First-principles data

Calculations on SrTiO₃ in P4mm with GGA-PBEsol yield a mean atomic volume of 12 Å³ per atom. As measured, SrTiO3 (Pm-3m) has a volume of 11.91 Å³/atom (diffraction).
With GGA-PBEsol, we obtain for Y₃AsSe₃ in R3m a mean atomic volume of 23 Å³ per atom.
With PET-MAD-S 1.6+D3(BJ) (machine-learned potential), we obtain for La2PbS4 in I-42d (-1.5% uniaxial strain along [110]) a mean atomic volume of 24 Å³ per atom.
With PET-OMAD-S (machine-learned potential), we obtain for KRbAu₂ in Fm3̄m a mean atomic volume of 31 Å³ per atom.
Calculations on SnGeSi2O8 in Imm2 (+1.5% uniaxial strain along [010]) with rigid-ion Morse (force field) yield a mean atomic volume of 10 Å³ per atom.
With GGA-PBE, we obtain for IrNi3Cu2Al4 in P3m1 a mean atomic volume of 14 Å³ per atom.
With PET-OMat-S (machine-learned potential), we obtain for Cd₄ZnHgTe₆ in Pm (+2.25% uniaxial strain along [010]) a mean atomic volume of 36 Å³ per atom.
Calculations on AsF5 in I4/m with DFT-LDA yield a mean atomic volume of 12 Å³ per atom. When AsF5 (P63/mmc) is measured, the volume is 15.42 Å³/atom (diffraction).
With optB88-vdW, we obtain for HfSnO4 in Cmmm a mean atomic volume of 13 Å³ per atom.
Calculations on Na₃GdBr₆ in R3 (-0.75% uniaxial strain along [0001]) with GGA-PBE yield a mean atomic volume of 32 Å³ per atom.
Calculations on ZrTi3Si8 in Amm2 with PET-MAD-S 1.6 (machine-learned potential) yield a mean atomic volume of 15 Å³ per atom.
With r²SCAN, we obtain for GeSi₇ in P4̄m2 a mean atomic volume of 20 Å³ per atom.